DFT results

| Crystal | Symmetry | System | observed | Method | Remark | Result |
|---|---|---|---|---|---|---|
| O4 Ta1 W1(100) surface | Cmmm, No. 65 | 3.5 Å film | - | DFT-PBE | - | work function 6.00 eV |
| C1 Cr1 N1 Ti1 | R3m, No. 160 | W_Ti center, under +2% of biaxial strain in the (0001) plane, 25% W | - | DFT-r2SCAN | not the ground state | net spin moment of the cell 9.661 μB; largest spin moment on one atom 2.470 μB |
| rutile SnO2 | P42/mnm | (100) surface, 9.5 Å film | - | CHGNet 0.3.0 (machine-learned potential) | - | surface energy 0.94 J/m² |
| MgZr2TiBi2 | Immm | (100) surface, 6.3 Å film | - | PET-MAD-S 1.6 (machine-learned potential) | - | surface energy 1.08 J/m² |
| AlInGa2Cu2O8 | Pm | - | - | DFT-r2SCAN | doubtful: it includes the strain energy of another functional's geometry | energy of mixing from InGaCuO4 and AlGaCuO4 in the R3m structure -5.080 meV/atom |
| Cu2 Pt2 S3 Te1 | I4/mmm, No. 139 | - | - | DFT-r2SCAN | - | density of states within about 0.4 eV of the Fermi level 0.503 states/eV per atom |
| Mg4Zn3O7 | Cm | neutral Zn vacancy (site 3 of 3), 28-atom cell, from the pure elements | - | DFT-PBEsol | - | formation energy 4.75 eV |
| β1-trinickel silicide | - | Ag_Ni center, 1 in 24 | - | DFT-PBE | - | density of states within about 0.4 eV of the Fermi level 0.493 states/eV per atom |
| Ge1 Mo1 Si1(110) surface | I4mm, No. 107 | 9.2 Å film | - | DFT-PBE | - | work function 4.21 eV |
| Mo1 Se4 W1 | - | 2D sheet | - | DFT-PBEsol | - | lattice constant a 3.269 Å; lattice constant b 5.663 Å; mean distance to the nearest neighbour 2.518 Å; height between the outermost atoms 3.338 Å; mean distance from Se to its 3 nearest neighbours 2.519 Å |
| Ge2 Ni1 Pd1(100) surface | Pmn2₁, No. 31 | 7.0 Å film | - | DFT-r2SCAN | - | mean distance to the nearest neighbour 2.365 Å; distance between the film's outermost nuclei 5.228 Å; shortest distance between two atoms 2.286 Å |
| Mo2GaC MAX phase | P63/mmc | neutral N interstitial, 32-atom cell | - | DFT-PBEsol | - | density of states within about 0.4 eV of the Fermi level 0.531 states/eV per atom |
| In4 S1 Se3 | Pmn2₁, No. 31 | 2D sheet, 2 layers | - | r2SCAN+D4 | doubtful | ionization potential 6.09 eV |
| cubic strontium titanium oxide | - | V_Ti⁰ center, 35-atom cell | undoped SrTiO3 (Pm-3m): band gap = 3.2 eV (powder, photoelectrochemical photocurrent spectrum) | AM05 | - | calculated widest gap near the Fermi level 2.327 eV; calculated gap between filled and empty levels 0.000 eV |
| rock-salt TaC | Fm-3m | - | bulk modulus = 344 GPa (room-temperature experiment of Brown et al. 1966) | revPBE | - | bulk modulus 322 GPa |
| Al4 As2 P1 Sb1 | P3m1, No. 156 | - | - | r2SCAN+D3(BJ) | doubtful: it includes the strain energy of another functional's geometry | formation energy -0.48 eV per atom |
| GaAlN2 | P3m1 | neutral Ga interstitial, 36-atom cell | - | PW91 | - | net spin moment of the cell 1 μB; largest spin moment on one atom 0.244 μB |
| Ba2 Hf1 Nb1 O6 | P4/mmm, No. 123 | - | - | DFT-PBEsol | - | density of states within about 0.4 eV of the Fermi level 0.202 states/eV per atom |
| O6 Pb1 Sr1 Ti2 | P4mm, No. 99 | Cl_O center (4-fold site), 8.33% Cl | Pb0.5Sr0.5TiO3 (alloy): optical gap = 3.55 eV (film) | LDA+U | - | calculated widest gap near the Fermi level 1.403 eV; calculated gap between filled and empty levels 0.494 eV |
| TaV | P21/m | (100) surface, 5.5 Å film | - | DFT-PBE | - | density of states within about 0.2 eV of the Fermi level 1.433 states/eV per atom |
| VSe2 | P-3m1 | Sb substituting for Se, under +1.5% of biaxial strain in the (0001) plane, 1 in 16 | - | DFT (LDA) | - | density of states within about 0.4 eV of the Fermi level 0.723 states/eV per atom; spin polarisation near the Fermi level 2.98 %; largest spin moment on one atom 0.675 μB |
| As4 S3 Se3 | Cm, No. 8 | - | - | DFT (LDA) | - | calculated smallest direct gap 0.869 eV |
| alpha-germanium monotelluride(112̄0) surface | - | 8.3 Å film | bulk GeTe (R3m): optical gap = 0.5 eV | DFT-PBE | - | calculated band gap 0.61 eV |
| C2 F1 Ti3 | P4̄m2, No. 115 | - | - | PET-MAD-S 1.6 (machine-learned potential) | - | elastic constant C44 10.75 GPa |
| rock-salt cadmium(II) oxide | - | - | - | WC | - | density of states within about 0.2 eV of the Fermi level 0.041 states/eV per atom |
| Ge2 Ir1 Ni3 Si2 | I4mm, No. 107 | - | - | DFT-r2SCAN | - | density of states within about 0.4 eV of the Fermi level 0.218 states/eV per atom |
| As4P3Cl3 | Pc | S substituting for P (site 1 of 3), 1 in 12 | - | PBE+D3(BJ) | - | lattice constant a 3.654 Å; lattice constant b 9.827 Å; lattice constant c 13.52 Å; mean distance from the doped site to its 3 nearest neighbours 2.523 Å; change in volume per atom -0.085 % |
| Al3 As1 In2 P4(112̄0) surface | R3m, No. 160 | 4.0 Å film | - | DFT-PBEsol | - | ionization potential 5.72 eV |
| Ge2 Hf1 Si2 Ti1(100) surface | C2, No. 5 | 4.4 Å film | - | DFT-r2SCAN | doubtful: it includes the strain energy of another functional's geometry | surface energy 1.30 J/m² |
| Ga2 P1 Sb1(112̄0) surface | P3m1, No. 156 | 4.1 Å film | - | DFT-PBEsol | - | ionization potential 5.39 eV |
| antifluorite lithia | - | - | band gap = 8.0 eV | SCAN | - | calculated band gap 5.65 eV |
| Ag2 Al1 Ga1 Te4 | I4̄, No. 82 | V_Ag⁰ center (site 2 of 2), 32-atom cell, from the pure elements | - | DFT-PBEsol | - | formation energy 0.66 eV |